When Zn3PtGa4 (space group P4/mmm) is calculated with r2SCAN, the mass per unit volume is 8.856 g/cm^3, the ⟨dNN⟩ is 2.781 Å, the lattice parameter along the a axis is 2.834 Å, the length of lattice vector c is 15.64 Å and the average first-shell bond length around the Zn site is 2.893 Å.
When Pb2 Se3 Zn1 (space group P-3m1, No. 164) is calculated with r2SCAN, the mass per unit volume is 7.749 g/cm^3, the ⟨dNN⟩ is 2.897 Å, the lattice parameter along the a axis is 4.138 Å, the length of lattice vector c is 10.35 Å and the average distance from the Zn site to its 6 nearest neighbors is 2.756 Å.
We ran r2SCAN on W (space group P6/mmm, No. 191) and found that its mass per unit volume is 18.74 g/cm^3, its ⟨dNN⟩ is 2.584 Å, its lattice parameter along the a axis is 4.673 Å, its length of lattice vector c is 2.584 Å and its average first-shell bond length around the W site is 2.875 Å. When W (A2, Im-3m) is measured, the density is 19.35 g/cm³.
When Al3As2P (space group P3m1) is calculated with PBEsol, the mass per unit volume is 3.292 g/cm^3, the ⟨dNN⟩ is 2.411 Å, the lattice parameter along the a axis is 3.963 Å, the length of lattice vector c is 9.709 Å and the average distance from the P site to its 4 nearest neighbors is 2.396 Å.
We ran r2SCAN on La1 Pt1 Te1 (space group P-6m2, No. 187) and found that its mass per unit volume is 10.03 g/cm^3, its ⟨dNN⟩ is 2.883 Å, its lattice parameter along the a axis is 4.561 Å, its length of lattice vector c is 4.244 Å and its average distance from the Pt site to its 3 nearest neighbors is 2.633 Å.
When Pt1 Ti1 Zn1 (space group P4mm, No. 99) is calculated with r2SCAN, the mass per unit volume is 11.49 g/cm^3, the ⟨dNN⟩ is 2.706 Å, the lattice parameter along the a axis is 2.834 Å, the length of lattice vector c is 11.09 Å and the average first-shell bond length around the Pt site is 2.873 Å.
When Li2SiS3 (space group Cc) is calculated with r2SCAN, the mass per unit volume is 1.965 g/cm^3, the ⟨dNN⟩ is 2.202 Å, the lattice parameter along the a axis is 6.485 Å, the length of lattice vector c is 6.231 Å, the ∠(a, c) of the conventional cell is 103.6 degrees and the average distance from the Li site to its 4 nearest neighbors is 2.449 Å. In experiments on Li2SiS3 (equilibrium orthorhombic, Cmc21), the density is 1.97 g/cm³ (calculated from lattice parameters).
When KMnS2 (space group I-4m2) is calculated with PBEsol (remark: not the ground state), the mass per unit volume is 2.980 g/cm^3, the ⟨dNN⟩ is 2.509 Å, the lattice parameter along the a axis is 3.674 Å, the length of lattice vector c is 13.06 Å and the average distance from the S site to its 2 nearest neighbors is 2.265 Å.
We ran r2SCAN on Cu (space group Fm-3m, No. 225) (+2% uniaxial strain along [001]) and found that its mass per unit volume is 9.198 g/cm^3, its ⟨dNN⟩ is 2.508 Å, its distance from copper to the closest atom in its first coordination shell is 2.508 Å, its first-shell Cu bond distance (max.) is 2.544 Å and its mean lateral strain ε_lat is -0.806 %. In experiments on unstrained Cu (fc cubic, Fm-3m), the density is 8.96 g/cm³ (293 K).
When Ca1 Mg1 S2 (space group P4/mmm, No. 123) is calculated with PBEsol, the mass per unit volume is 2.653 g/cm^3, the ⟨dNN⟩ is 2.719 Å, the lattice parameter along the a axis is 3.845 Å, the length of lattice vector c is 5.440 Å and the minimum Mg–neighbor distance d_min is 2.719 Å.
We ran r2SCAN on Mo1 Ru4 Sc3 (space group P4/mmm, No. 123) and found that its mass per unit volume is 8.308 g/cm^3, its ⟨dNN⟩ is 2.696 Å, its lattice parameter along the a axis is 3.148 Å, its length of lattice vector c is 12.80 Å and its average distance from the Mo site to its 8 nearest neighbors is 2.671 Å.
We ran HSE06 on Hg1 Mg1 Te2 (space group P3m1, No. 156) and found that its mass per unit volume is 5.763 g/cm^3, its ⟨dNN⟩ is 2.817 Å, its lattice parameter along the a axis is 4.611 Å, its length of lattice vector c is 15.03 Å and its average distance from the Te site to its 4 nearest neighbors is 2.822 Å.
When Ba2La2O2Se3 (space group C2/m) is calculated with r2SCAN, the mass per unit volume is 5.420 g/cm^3, the ⟨dNN⟩ is 2.551 Å, the lattice parameter along the a axis is 14.19 Å, the unit-cell parameter b is 4.336 Å, the length of lattice vector c is 9.817 Å and the ∠(a, c) of the conventional cell is 123.6 degrees.
We ran r2SCAN on Ca1 Ge3 Ir1 (space group I4mm, No. 107) and found that its mass per unit volume is 7.675 g/cm^3, its ⟨dNN⟩ is 2.574 Å, its lattice parameter along the a axis is 4.411 Å, its length of lattice vector c is 10.01 Å and its average first-shell bond length around the Ge site is 2.432 Å.
We ran PBEsol on Bi1 Cu1 Se1 Te1 (space group R-3m, No. 166) and found that its mass per unit volume is 7.545 g/cm^3, its ⟨dNN⟩ is 2.704 Å, its lattice parameter along the a axis is 4.195 Å, its length of lattice vector c is 41.51 Å and its average distance from the Bi site to its 10 nearest neighbors is 3.440 Å.
We ran HSE06 on B1 Br2 Cs1 Mg1 O3 Zn1 (space group R3, No. 146) and found that its mass per unit volume is 3.206 g/cm^3, its ⟨dNN⟩ is 1.992 Å, its lattice parameter along the a axis is 5.008 Å, its length of lattice vector c is 31.57 Å and its average distance from the Cs site to its 6 nearest neighbors is 3.574 Å.
When Cl4 Cs1 F2 K1 Mn1 (space group I-4m2, No. 119) is calculated with HSE06, the mass per unit volume is 2.777 g/cm^3, the ⟨dNN⟩ is 2.393 Å, the lattice parameter along the a axis is 7.011 Å, the length of lattice vector c is 9.897 Å, the mean bond length at the Cs site for 12-fold coordination is 3.529 Å and the mean bond length at the K site for 12-fold coordination is 3.529 Å.
We ran r2SCAN on Al5 As1 P4 (space group R3m, No. 160) and found that its mass per unit volume is 2.639 g/cm^3, its ⟨dNN⟩ is 2.378 Å, its lattice parameter along the a axis is 3.902 Å, its length of lattice vector c is 47.79 Å and its average distance from the Al site to its 4 nearest neighbors is 2.390 Å.
We ran PBEsol on Ag1 Sn1 (space group I4_1/amd, No. 141) and found that its mass per unit volume is 8.985 g/cm^3, its ⟨dNN⟩ is 3.041 Å, its lattice parameter along the a axis is 4.300 Å, its length of lattice vector c is 9.059 Å and its average distance from the Sn site to its 12 nearest neighbors is 3.095 Å.
We ran r2SCAN on Au1 Nb1 Ta3 (space group Cm, No. 8) and found that its mass per unit volume is 15.47 g/cm^3, its ⟨dNN⟩ is 2.828 Å, its lattice parameter along the a axis is 10.11 Å, its unit-cell parameter b is 3.484 Å, its length of lattice vector c is 7.136 Å and its ∠(a, c) of the conventional cell is 134.7 degrees.
We ran r2SCAN on Fe4 Hf1 Ru1 (space group F-43m, No. 216) and found that its mass per unit volume is 10.23 g/cm^3, its ⟨dNN⟩ is 2.572 Å, its lattice parameter along the a axis is 6.886 Å and its average distance from the Hf site to its 16 nearest neighbors is 2.887 Å.
We ran PBEsol on Cd1 Mg2 Se6 Zn3 (space group P1, No. 1) and found that its mass per unit volume is 4.691 g/cm^3, its ⟨dNN⟩ is 2.476 Å, its lattice parameter along the a axis is 6.705 Å, its unit-cell parameter b is 7.116 Å, its length of lattice vector c is 7.117 Å and its mean bond length at the Zn site for 4-fold coordination is 2.448 Å.
When F1 Lu1 Se1 (space group Cmcm, No. 63) is calculated with r2SCAN, the mass per unit volume is 7.360 g/cm^3, the ⟨dNN⟩ is 2.409 Å, the lattice parameter along the a axis is 5.487 Å, the unit-cell parameter b is 11.19 Å, the length of lattice vector c is 4.010 Å and the minimum Lu–neighbor distance d_min is 2.237 Å.
We ran r2SCAN on B4 N3 P1 (space group Pm, No. 6) and found that its mass per unit volume is 3.292 g/cm^3, its ⟨dNN⟩ is 1.628 Å, its lattice parameter along the a axis is 4.540 Å, its unit-cell parameter b is 2.715 Å, its length of lattice vector c is 4.757 Å and its ∠(a, c) of the conventional cell is 90.15 degrees.
When B3Al3P2Sb4 (space group P3m1) is calculated with r2SCAN, the mass per unit volume is 4.579 g/cm^3, the ⟨dNN⟩ is 2.315 Å, the lattice parameter along the a axis is 3.217 Å, the length of lattice vector c is 26.80 Å and the average distance from the B site to its 4 nearest neighbors is 2.080 Å.
We ran PBEsol on P4 Te3 (space group R-3m, No. 166) and found that its mass per unit volume is 5.584 g/cm^3, its ⟨dNN⟩ is 2.652 Å, its lattice parameter along the a axis is 3.808 Å, its length of lattice vector c is 35.99 Å and its average first-shell bond length around the P site is 2.665 Å.
We ran r2SCAN on Cd3 Hg1 Te4 (space group P3m1, No. 156) and found that its mass per unit volume is 6.155 g/cm^3, its ⟨dNN⟩ is 2.840 Å, its lattice parameter along the a axis is 4.635 Å, its length of lattice vector c is 15.20 Å and its average distance from the Te site to its 4 nearest neighbors is 2.842 Å.
We ran r2SCAN on TiNbAgAl5 (space group P4/mmm) and found that its mass per unit volume is 4.906 g/cm^3, its ⟨dNN⟩ is 2.733 Å, its lattice parameter along the a axis is 3.865 Å, its length of lattice vector c is 8.691 Å and its average distance from the Ag site to its 12 nearest neighbors is 2.849 Å.
When Pt3 S4 Se2 (space group C2/m, No. 12) is calculated with r2SCAN+D3(BJ), the mass per unit volume is 8.219 g/cm^3, the ⟨dNN⟩ is 2.416 Å, the lattice parameter along the a axis is 6.242 Å, the unit-cell parameter b is 10.82 Å, the length of lattice vector c is 5.216 Å and the ∠(a, c) of the conventional cell is 90.50 degrees.
We ran r2SCAN on F3 Rb1 Ta1 (space group Pm-3m, No. 221) (-0.75% biaxial strain in the (001) plane) and found that its mass per unit volume is 6.757 g/cm^3, its ⟨dNN⟩ is 2.322 Å, its distance from fluorine to the closest atom in its first coordination shell is 2.138 Å, its first-shell F bond distance (max.) is 2.173 Å and its strain along the (001) plane normal is 0.871 %.
When Mn2 Sb2 Sr1 (space group P-3m1, No. 164) is calculated with PBEsol (remark: not the ground state), the mass per unit volume is 5.890 g/cm^3, the ⟨dNN⟩ is 2.740 Å, the lattice parameter along the a axis is 4.263 Å, the length of lattice vector c is 7.898 Å and the average distance from the Sb site to its 4 nearest neighbors is 2.634 Å. Measurements on it find a = 4.589, c = 7.753 Å (trigonal CaAl2Si2-type, 300 K, hexagonal setting, powder XRD).
When Pb3CdTe4 (space group P4/mmm) is calculated with r2SCAN, the mass per unit volume is 7.749 g/cm^3, the ⟨dNN⟩ is 3.121 Å, the lattice parameter along the a axis is 4.567 Å, the length of lattice vector c is 12.78 Å and the average distance from the Cd site to its 6 nearest neighbors is 3.165 Å.